{"compound": "Mo3GeSi2", "space_group": "P4/mmm, #123", "method": "PBEsol", "resistivity times mean free path, ρλ (along c) [10⁻¹⁶ Ω m²]": 6.509}
{"compound": "monoclinic ZrO2", "space_group": "P21/c, #14", "system": "-3.6% uniaxial strain along [010]", "method": "PBEsol", "volume [Å³ per atom]": 11.5, "measured": "unstrained ZrO2 (P21/c): volume 11.88 Å³/atom (diffraction)"}
{"compound": "intermetallic SrMgPt2Al", "space_group": "I-4m2, #119", "system": "on the lattice of CaMgPt2Al", "method": "HSE06", "remark": "without LO-TO splitting", "top optical phonon [cm⁻¹]": 340}
{"compound": "tantalum niobium nitride (Ta2NbN3)", "space_group": "Amm2, #38", "method": "r²SCAN", "volume [Å³ per atom]": 10.8}
{"compound": "SiSnO4", "space_group": "Cmmm, #65", "method": "r²SCAN", "density [g/cm³]": 5.923, "mean distance to the nearest neighbour [Å]": 1.833, "lattice constant a [Å]": 6.250, "lattice constant b [Å]": 6.422, "lattice constant c [Å]": 2.945, "mean distance from the Si site to its 6 nearest neighbours [Å]": 1.826}
{"compound": "K4H2ClBr", "space_group": "P2/m, #10", "system": "-3% biaxial strain in the (001) plane", "method": "HSE06", "calculated smallest direct gap [eV]": 4.771, "energy relative to the unstrained cell [meV/atom]": 4.540, "mean in-plane stress, positive in tension [GPa]": -0.871}
{"compound": "hcp Co", "space_group": "P63/mmc, #194", "method": "PBEsol", "lowest optical phonon at the zone centre (negative if imaginary) [cm⁻¹]": 163.6}
{"compound": "barium strontium nickel sulfide (BaSr2NiS4)", "space_group": "C2/c, #15", "method": "r²SCAN", "remark": "not the ground state", "highest zone-centre vibration of the computed cell [cm⁻¹]": 373.0, "largest spin moment on one atom [μB]": 1.304}